Computed values

(100)-oriented monoclinic Ta₅Co surface (C2/m), 19.2 Å thick
functional: r2SCAN
calculated band gap E_g: 0.00 eV

ε-HFeO2 (Pmn21)
functional: HSE06
calculated band gap E_g: 2.58 eV

Cr2CoB2 (P4/mbm), (101) surface, 7.8 Å film
functional: HISS
remark: doubtful
calculated band gap E_g: 0.26 eV

triclinic NbVO₅ (P1̄)
functional: evGW0@PBEsol
calculated band gap E_g: 3.79 eV

(001)-oriented monoclinic CsTiTe₂ surface (C2/c), 11.8 Å thick
functional: BEEF-vdW
remark: doubtful: the gap is so narrow that the bands may be crossed or inverted
calculated band gap E_g: 0.12 eV

(100)-oriented tetragonal ScB₄ surface (P4/mbm), 3.5 Å thick
functional: HSE06
remark: doubtful
calculated band gap E_g: 0.24 eV

(001)-oriented orthorhombic CaLaSi₂ surface (Cmcm), 9.8 Å thick
functional: HSE06
calculated band gap E_g: 0.00 eV

orthorhombic Sn₂SeSC₂N₂F₂ (Pmn2₁)
functional: r2SCAN+rVV10
calculated band gap E_g: 2.76 eV

monoclinic FeCo₄Ni₂Pd (Pm)
functional: BEEF-vdW
calculated band gap E_g: 0.00 eV

Zr5In3 (Fmmm)
functional: PBEsol
calculated band gap E_g: 0.00 eV

(001)-oriented orthorhombic Cs₂AgCl surface (Cmcm), 14.6 Å thick
functional: HSE06
remark: doubtful: the gap is so narrow that the bands may be crossed or inverted
calculated band gap E_g: 0.14 eV

Co2Cu2Al (R-3m)
functional: HSE06
calculated band gap E_g: 0.00 eV

(110)-oriented tetragonal VNi surface (P4/mmm), 7.0 Å thick
functional: HSE06
calculated band gap E_g: 0.00 eV

(001)-oriented orthorhombic TiPdP surface (Pnma), 10.9 Å thick
functional: HSE12s
calculated band gap E_g: 0.00 eV

LiAg3Ru2O6 (C2/m), (010) surface, 8.9 Å film
functional: BEEF-vdW
calculated band gap E_g: 0.00 eV
measured: bulk LiAg3Ru2O6 (C2/m): band gap 0.1 eV (powder, optical conductivity)

monoclinic Ga₅AlP₄As₂ (Cm)
functional: r2SCAN
calculated band gap E_g: 1.76 eV

(110)-oriented orthorhombic TiNbSi₄ surface (F222), 8.3 Å thick
functional: r2SCAN
calculated band gap E_g: 0.00 eV

(100)-oriented tetragonal MgSeO₄ surface (I4̄), 10.8 Å thick
functional: N12-SX
calculated band gap E_g: 5.53 eV

(100)-oriented orthorhombic Sb₄SeTe₅ surface (Imm2), 6.5 Å thick
functional: HSE06
calculated band gap E_g: 0.00 eV

tetragonal ZnIn₂SiN₄ (I4̄2m)
functional: DD-r2SCANH
calculated band gap E_g: 2.40 eV

(112̄0)-oriented trigonal RaSr₂S₃ surface (P3̄m1), 8.7 Å thick
functional: HISS
calculated band gap E_g: 3.34 eV

triclinic Al₃NiTe₄Br₄ (P1)
functional: PBEsol+DMFT
calculated band gap E_g: 0.00 eV

(010)-oriented monoclinic Y₂LuScO₆ surface (P2₁/c), 10.9 Å thick
functional: HISS
calculated band gap E_g: 5.36 eV

(110)-oriented tetragonal Ca₂LaCu surface (P4mm), 7.6 Å thick
functional: HISS+SOC
calculated band gap E_g: 0.00 eV

Ti4NiCu3 (Pmm2)
functional: r2SCAN
calculated band gap E_g: 0.00 eV

tetragonal MoCuAl₄ (P4/mmm)
functional: PBEsol
calculated band gap E_g: 0.00 eV

Ga2BAs3 (I-4m2), (100) surface, 7.5 Å film
functional: HSE06
calculated band gap E_g: 0.77 eV

YLuO3 (R-3)
functional: HSE06
calculated band gap E_g: 6.02 eV

monoclinic Sn₃ReSe₈ (Cm)
functional: TASK
calculated band gap E_g: 0.00 eV

(010)-oriented rhombohedral Al₂AsSb surface (R3̄m), 5.7 Å thick
functional: BEEF-vdW
calculated band gap E_g: 0.00 eV

tetragonal La₂CdZnSb₂O₂ (P4̄m2)
functional: HSE12s
calculated band gap E_g: 1.04 eV

(010)-oriented monoclinic CoPS surface (P2₁/c), 13.4 Å thick
functional: r2SCAN
calculated band gap E_g: 0.26 eV
measured: bulk CoPS (pyrite-type derivative, tetragonal): band gap 0.4 eV (298 K)